{"compound": "ordered InTe₀.₅Se₀.₅", "space_group": "No. 156", "method": "DFT-r2SCAN", "computed direct band gap [eV]": 0.539}
{"compound": "Na2O6BrCl", "space_group": "Cm", "method": "DFT-PBEsol", "computed direct band gap [eV]": 3.800}
{"compound": "ordered Ge₂.₅Si₀.₅N₄", "space_group": "No. 6", "system": "biaxially strained by +2% in the (100) plane, cell otherwise fixed", "method": "HSEsol", "computed direct band gap [eV]": 3.555}
{"compound": "Al₃P₂As", "space_group": "No. 44", "system": "constrained to the Ga₃P₂As lattice", "method": "DFT (LDA)", "computed direct band gap [eV]": 1.434}
{"compound": "ordered CdS₀.₅Se₀.₅", "system": "freestanding sheet", "method": "HSE03", "computed direct band gap [eV]": 2.545}
{"compound": "ordered Hf₀.₇₅Zr₀.₂₅Se₂", "space_group": "No. 12", "system": "(100) plane strained biaxially by -1%", "method": "DFT-HSE06", "computed direct band gap [eV]": 1.134}
{"compound": "Ga₂AlPAs₂", "space_group": "No. 44", "method": "mBJ", "computed direct band gap [eV]": 2.036}
{"compound": "MgHgIn₄S₈", "space_group": "No. 216", "system": "(110) plane strained biaxially by +3%", "method": "DFT-HSE06", "computed direct band gap [eV]": 1.661}
{"compound": "ordered In₀.₅Al₀.₅N", "space_group": "No. 156", "experiment": "In0.5Al0.5N (alloy, wurtzite, P63mc): optical gap 2.56 eV (film, sputtered on sapphire, degenerate n-type 10^20-10^21 cm-3, Burstein-Moss shifted)", "method": "HSE06@PBE", "computed direct band gap [eV]": 2.155}
{"compound": "hexagonal diamond elemental silicon", "system": "+2.4% [11̄00] uniaxial strain, lateral dimensions fixed", "experiment": "unstrained Si (Fd-3m): smallest direct gap 3.5 eV (approximate value)", "method": "HSE06@PBE", "computed direct band gap [eV]": 1.353}
{"compound": "PbSnS₂", "space_group": "No. 166", "method": "DFT-HSE06", "computed direct band gap [eV]": 0.387}
{"compound": "wurtzite magnesium sulphide", "space_group": "No. 186", "method": "PW91", "computed direct band gap [eV]": 3.375}
{"compound": "lead metaantimonate (PbSb₂O₆)", "space_group": "No. 166", "method": "HSE06@PBE", "computed direct band gap [eV]": 3.460}
{"compound": "BiSbSe3", "system": "sheet", "method": "WC", "computed direct band gap [eV]": 1.017}
{"compound": "GaAlN2", "space_group": "P-6m2", "method": "GW (G₀W₀@PBE)", "computed direct band gap [eV]": 3.516}
{"compound": "PbGe₂Te₃", "space_group": "No. 164", "system": "(0001) plane strained biaxially by +0.5%", "method": "mBJ", "computed direct band gap [eV]": 0.788}
{"compound": "GaB₂P₃", "space_group": "No. 36", "system": "(100) plane strained biaxially by +2.4%", "method": "GLLB-SC", "computed direct band gap [eV]": 0.963}
{"compound": "YGaN2", "space_group": "P3m1", "method": "DFT-HSE06", "computed direct band gap [eV]": 2.168}
{"compound": "YScAlInN₄", "space_group": "No. 8", "system": "-1.2% strain applied along the [001] axis", "method": "rSCAN", "computed direct band gap [eV]": 2.207}
{"compound": "lead monoxide (PbO)", "system": "freestanding sheet, +1.5% in-plane uniaxial strain perpendicular to the shortest lattice vector", "method": "DFT-PBE", "computed direct band gap [eV]": 2.447}
{"compound": "K₂CuAs", "space_group": "No. 63", "method": "PBE0", "computed direct band gap [eV]": 2.543}
{"compound": "Sn₃GeSi₂N₈", "space_group": "No. 6", "method": "revTPSS", "computed direct band gap [eV]": 1.211}
{"compound": "h-BN", "space_group": "P63/mmc", "experiment": "BN (hexagonal (h-BN), P63/mmc): smallest direct gap 6.45 eV (film, doped, 300 K, photocurrent excitation spectroscopy)", "method": "GW (G₀W₀@LDA)", "computed direct band gap [eV]": 4.959}
{"compound": "Hf8O13", "space_group": "R-3", "system": "-1.6% biaxial strain in the (10-10) plane", "method": "LAK", "computed direct band gap [eV]": 0.920}
{"compound": "K₅CuSb₂", "space_group": "No. 166", "method": "DFT-PBEsol", "computed direct band gap [eV]": 0.998}
{"compound": "GeSc₂SeTe₃", "space_group": "No. 44", "system": "(100) plane strained biaxially by -0.75%", "method": "BLYP", "computed direct band gap [eV]": 0.271}
{"compound": "antiperovskite Na₃OCl", "system": "(111) plane strained biaxially by +1%", "method": "DFT-PBEsol", "computed direct band gap [eV]": 2.014}
{"compound": "SnGeSi₂O₈", "space_group": "No. 47", "method": "HSE06@PBE", "computed direct band gap [eV]": 4.263}
{"compound": "cubic perovskite lead metastannate", "system": "at 9 gigapascals", "experiment": "PbSnO3 (Fd-3m) at ambient pressure: band gap 2.8 eV (powder, UV-vis diffuse reflectance)", "method": "GW (G₀W₀@PBE)", "computed direct band gap [eV]": 4.198}
{"compound": "HfZrSi₂O₈", "space_group": "No. 119", "method": "DFT-PBEsol", "computed direct band gap [eV]": 5.155}
{"compound": "ordered TiS₁.₅Se₀.₅", "space_group": "No. 156", "system": "constrained to the Zr₂S₃Se lattice", "method": "DFT (LDA)", "remark": "doubtful: the gap is so narrow that the bands may be crossed or inverted", "computed direct band gap [eV]": 0.036}
{"compound": "InNbC₂", "space_group": "No. 186", "method": "DFT-HSE06", "computed direct band gap [eV]": 1.914}